* SrSe2 (I4/mmm): HSE06@PBE calculated bandgap energy 1.5 eV
* CsRbSe (P4/nmm), superlattice, 3/3 stacking: PBEsol calculated bandgap energy 1.8 eV
* InI (Cmcm): PBE calculated bandgap energy 0.9 eV
* WMo3 (P4/mmm): r²SCAN calculated bandgap energy 0.0 eV
* PtSe2, free-standing 2D crystal, bilayer, 0° twist, Se atop Se: HSE06 calculated bandgap energy 1.4 eV
* In4AsPSb2 (Pc), superlattice, 2/2 stacking: r²SCAN calculated bandgap energy 0.0 eV
* InGaAl2N4 (Pm), 2 + 2 superlattice: r²SCAN calculated bandgap energy 2.3 eV
* Bi2Te3, free-standing 2D crystal: HSE06@PBE calculated bandgap energy 1.5 eV
* InGaSSe, sheet: LDA calculated bandgap energy 1.7 eV
* GaSb, free-standing 2D crystal, bilayer, 0° twist, Sb atop Sb: rev-vdW-DF2 calculated bandgap energy 0.0 eV
* chalcopyrite AgAlS2 (I-42d): HSE06@PBE calculated bandgap energy 3.1 eV [lab value: band gap = 3.13 eV (single crystal, room-temperature gap)]
* TiNbSiGe (Pmm2): RPBE calculated bandgap energy 0.0 eV